Computed values

| Crystal | Symmetry | System | expt. | Functional | Remark | Result |
|---|---|---|---|---|---|---|
| GaRe2O6 | P-31m | (11-22) slab | - | DFT (r2SCAN) | - | surface energy γ 0.84 J/m² |
| Co3Pt4 | R-3m | (0001) surface | - | DFT (r2SCAN) | - | electron work function 4.94 eV |
| Rb2MgO2 | P42/mbc | - | - | hybrid DFT (HSE06) | - | average volume per atom 26.8 Å³/atom |
| Na2Cd15Si8O32 | P-1 | - | - | DFT (r2SCAN) | - | crystallographic density Dx 5.46 g/cm3; energy relative to competing phases 28 meV per atom; E_coh 4.64 eV per atom |
| EuAl4 | I4/mmm | - | saturation moment per atom = 1.4 μB (tetragonal BaAl4-type, single crystal, 1.8 K, magnetisation isotherms up to 7 T) | DFT (r2SCAN) | the magnetic order is undecided | net spin moment 1.40 μB per atom |
| MgBe2(PO4)2 | C2/c | (11-2) slab | - | DFT (r2SCAN) | - | surface energy γ 0.65 J/m² |
| RbAgZrSeS2 | Cmcm | - | - | DFT (r2SCAN) | - | E_f -1.30 eV per atom |
| RbHgI3 | P21/c | - | - | r2SCAN+rVV10 | - | crystal elongation from the Wulff construction 1.23; degree of flatness of the equilibrium particle shape 1.03; largest {hkl} Wulff area fraction 27 %; ⟨γ⟩_Wulff 0.15 J/m²; formation energy at a particle size of 5 nm -0.848 eV per atom; equilibrium morphology sphericity 0.92 |
| Fe5Co6Al | Immm | - | - | DFT (r2SCAN) | - | E_f -0.28 eV per atom |
| Bi2MgO5 | Pbca | - | - | DFT (r2SCAN) | - | crystallographic density Dx 7.77 g/cm3; energy relative to competing phases 34 meV per atom; E_coh 4.10 eV per atom |
| K3Al2SbTe3 | C2 | - | - | HSE06+D3 | - | net spin moment 0.00 μB per atom |
| LaAcN2 | Pc | - | - | r2SCAN+rVV10 | - | average volume per atom 19.9 Å³/atom |
| KNaSbOF5 | P4212 | - | - | DFT (r2SCAN) | - | average volume per atom 16.4 Å³/atom |
| Zr4CN3 | P63/mmc | - | - | DFT (r2SCAN) | - | average volume per atom 12.3 Å³/atom |
| Ge3Si | P3m1 | - | - | DFT (r2SCAN) | - | computed band gap 0.33 eV |
| Al2SiO5 | C2/m | - | Al2SiO5 (andalusite, Pnnm): density = 3.2 g/cm³ | DFT (r2SCAN) | - | crystallographic density Dx 3.69 g/cm3; energy relative to competing phases 209 meV per atom; E_coh 6.25 eV per atom |
| HfTaMoO6 | P42nm | start: r²SCAN | - | spin-polarised G₀W₀@r2SCAN | - | energy separation from the CBM up to the lowest empty d state in one-shot GW on r2SCAN 0.00 eV |
| Pd5Ge3 | C2/c | (10-1) slab | - | DFT (r2SCAN) | - | surface energy γ 1.06 J/m² |
| ZnInAlO4 | P2/m | - | - | r2SCAN+rVV10 | - | E_f -2.35 eV per atom |
| Co2As2O7 | P21/c | - | - | DFT (r2SCAN) | - | crystallographic density Dx 5.04 g/cm3; energy relative to competing phases 50 meV per atom; E_coh 4.46 eV per atom |
| NaSrTiTaN4 | P4/nmm | - | - | DFT (r2SCAN) | - | ⟨γ⟩_Wulff 0.86 J/m²; largest {hkl} Wulff area fraction 51 %; degree of flatness of the equilibrium particle shape 2.34; crystal elongation from the Wulff construction 1; equilibrium morphology sphericity 0.80; formation energy at a particle size of 5 nm -1.179 eV per atom |
| perovskite HoGaO3 | - | - | - | DFT (r2SCAN) | - | crystallographic density Dx 8.66 g/cm3; energy relative to competing phases 27 meV per atom |
| Cs2Mg2RhSb3O12 | P-4 | - | - | DFT-PBEsol | - | G 31 GPa; tensile modulus 81 GPa |
| CuPS | P213 | - | - | DFT (r2SCAN) | - | E_f -0.09 eV per atom |